{"compound": "monoclinic ordered Sn0.125Si0.875", "space_group": "Cm, #8", "system": "+1.5% uniaxial strain along [100]", "method": "PBE", "theoretical direct gap Eg,dir [eV]": 0.324}
{"compound": "rhombohedral bismuth(III) telluride", "space_group": "R-3m, #166", "system": "+1.2% biaxial strain in the (0001) plane", "method": "PBE+D3(BJ)", "theoretical direct gap Eg,dir [eV]": 0.196, "observed": "unstrained Bi2Te3 (R-3m): smallest direct gap = 0.18 eV"}
{"compound": "Ir2ZnB2", "space_group": "I4/mmm", "system": "-1.2% biaxial strain in the (001) plane", "method": "PBE", "lowest optical-branch frequency at the BZ center (negative for an imaginary mode) [1/cm]": 130.4}
{"compound": "3R-tungsten disulphide", "system": "-1% biaxial strain in the (10-10) plane", "method": "HSE06@PBE", "theoretical bandgap [eV]": 1.31, "observed": "unstrained WS2 (3R, R3m): optical gap = 2.07 eV"}
{"compound": "trigonal yttrium aluminum gallium nitride YAl3Ga2N6", "space_group": "P3m1, #156", "method": "MACE-MPA-0 (machine-learned potential)", "B0 [GPa]": 209}
{"compound": "WSi", "space_group": "P-6m2", "method": "RPBE", "cell volume per atom [A^3/atom]": 15.2}
{"compound": "CsCl-type rubidium iodide", "method": "SevenNet-l3i5 (machine-learned potential)", "E_f [eV/atom]": -1.56, "observed": "RbI (cubic, Fm-3m): formation enthalpy = -334 kJ/mol (298 K)"}
{"compound": "PtTe2", "system": "sheet", "method": "PBE", "ionization energy [eV]": 4.78}
{"compound": "GeSSe", "space_group": "P3m1", "method": "r2SCAN+D3(BJ)", "cell volume per atom [A^3/atom]": 21.2}
{"compound": "trigonal Ba2GeVS6", "space_group": "P-3m1, #164", "method": "PBEsol", "E_f [eV/atom]": -1.21}
{"compound": "orthorhombic intermetallic Co3Ag3Sn2", "space_group": "Pmm2, #25", "method": "PBE", "cell volume per atom [A^3/atom]": 16.4}
{"compound": "tetragonal lead bismuth niobium oxide Pb2BiNbO6", "space_group": "P4/mmm, #123", "system": "on the lattice of Ba2BiNbO6", "method": "PBEsol", "DOS near EF (about ±0.2 eV) [states/eV per atom]": 0.175}
{"compound": "monoclinic silicon dioxide", "space_group": "C2/c, #15", "system": "+1.6% uniaxial strain along [001]", "method": "PET-MAD-S 1.6 (machine-learned potential)", "cell volume per atom [A^3/atom]": 14.7, "observed": "unstrained SiO2 (C2/c): volume = 17.22 Å³/atom (diffraction)"}
{"compound": "Mg6BSi2", "space_group": "P-62m", "method": "r2SCAN", "theoretical bandgap [eV]": 0.00}
{"compound": "hexagonal intermetallic Ag2Bi", "space_group": "P6/mmm, #191", "method": "PBE+D3(BJ)", "E_f [eV/atom]": 0.16}
{"compound": "rhombohedral lead hafnium oxide Pb4HfO6", "space_group": "R-3c, #167", "method": "PBEsol", "theoretical direct gap Eg,dir [eV]": 1.664}
{"compound": "rhombohedral indium aluminum oxide InAlO3", "space_group": "R32, #155", "system": "-2.4% biaxial strain in the (10-10) plane", "method": "PBE", "remark": "doubtful", "mh* (harmonic average over directions) [m_e]": 1.590}
{"compound": "NaPF6", "space_group": "Fm-3m", "method": "PBEsol", "εs": 3.3}
{"compound": "trigonal scandium indium nitride Sc2InN3", "space_group": "P-3m1, #164", "method": "HSEsol", "theoretical direct gap Eg,dir [eV]": 3.290}
{"compound": "zinc telluride", "system": "-4.5% uniaxial strain along [110]", "method": "GW (G0W0 from PBE)", "theoretical bandgap [eV]": 1.79, "observed": "unstrained ZnTe (cubic, F-43m): band gap = 2.2 eV (298 K)"}
{"compound": "monoclinic AgAlSSe", "space_group": "Cc, #9", "system": "+1.5% biaxial strain in the (010) plane", "method": "PW91", "mh* (harmonic average over directions) [m_e]": 0.490}
{"compound": "orthorhombic scandium tin niobium oxide ScSn2NbO6", "space_group": "Amm2, #38", "method": "PBE", "lowest optical-branch frequency at the BZ center (negative for an imaginary mode) [1/cm]": 64.49}
{"compound": "monoclinic magnesium zinc chloride Mg2ZnCl6", "space_group": "C2/m, #12", "method": "MACE-MPA-0+D3(BJ) (machine-learned potential)", "E_f [eV/atom]": -1.82}
{"compound": "KLaMg2O4", "space_group": "P4/mmm", "system": "+3% biaxial strain in the (001) plane, other dimensions held", "method": "PBEsol", "elastic strain energy [meV per atom]": 23.76, "average in-plane stress (tensile positive) [GPa]": 8.461}
{"compound": "trigonal CdBeSSe", "space_group": "P3m1, #156", "method": "PBE+D3(BJ)", "cell volume per atom [A^3/atom]": 20.5}
{"compound": "hexagonal intermetallic NdFeNi4", "space_group": "P-6m2, #187", "system": "-2.4% uniaxial strain along [0001]", "method": "PBEsol", "total magnetic moment per atom [Bohr magnetons per atom]": 1.12, "observed": "unstrained NdFeNi4 (alloy, P6/mmm): saturation moment per atom = 1.217 μB (4.2 K, magnetization)"}
{"compound": "rhombohedral lead iron titanium oxide PbFe2TiO6", "space_group": "R3, #146", "method": "HSE06", "theoretical bandgap [eV]": 2.59}
{"compound": "rhombohedral scandium gold fluoride ScAuF4", "space_group": "R-3m, #166", "method": "PW91", "conduction-band effective mass [m_e]": 0.70}
{"compound": "tetragonal barium lead tin oxide BaPbSn2O6", "space_group": "P4/mmm, #123", "system": "P4/mmm order with 67% unlike pairs", "method": "PET-OMat-S (machine-learned potential)", "cell volume per atom [A^3/atom]": 14.4}
{"compound": "Cd3SSeTe", "space_group": "P3m1", "method": "Stillinger-Weber (force field)", "remark": "without LO-TO splitting", "ω_max(Γ) [1/cm]": 351}
{"compound": "Ba2HfS4", "space_group": "I4/mmm", "system": "+0.75% biaxial strain in the (100) plane", "method": "PBE", "remark": "doubtful", "shortest bond length from Ba to its first coordination sphere [angstrom]": 3.114}
{"compound": "orthorhombic ordered In0.25Ga0.75As", "space_group": "Amm2, #38", "method": "PBEsol", "cell volume per atom [A^3/atom]": 24.1}